Simulation summary

AgCuIn₂Se₄ (I4̄2m, tetragonal) | r²SCAN+rVV10 | mean atomic volume 26 A^3/atom
BaSrHfSnO6 (F-43m) | r2SCAN meta-GGA | mean atomic volume 14 A^3/atom
YAgO2 (R-3m) | r2SCAN meta-GGA | mean atomic volume 16 A^3/atom
Sc₃SbTe₂ (Immm, orthorhombic) | r²SCAN+rVV10 | mean atomic volume 25 A^3/atom
BiTe₂ (C2/m, monoclinic) | r²SCAN+rVV10 | mean atomic volume 35 A^3/atom
SrCoF₅ (C2/c, monoclinic) | r²SCAN+U | mean atomic volume 16 A^3/atom
Sr₂FeMoO₆ (I4/m, tetragonal) | r²SCAN+U | mean atomic volume 12 A^3/atom; vs observed: Sr2FeMoO6 (I4/mmm): volume = 12.28 Å³/atom (diffraction)
ordered ScOBr₀.₅Cl₀.₅ (Pmm2, orthorhombic) | r²SCAN+rVV10 | mean atomic volume 19 A^3/atom
FeInF₆ (R3̄, rhombohedral) | r²SCAN+U | mean atomic volume 14 A^3/atom
Ir(SO4)2 (C2/m) | r²SCAN+rVV10 | mean atomic volume 13 A^3/atom
AlPSe2S2 (P222) | r²SCAN+rVV10 | mean atomic volume 27 A^3/atom
ZrAl₄C₄ (P3̄m1, trigonal) | r2SCAN meta-GGA | mean atomic volume 12 A^3/atom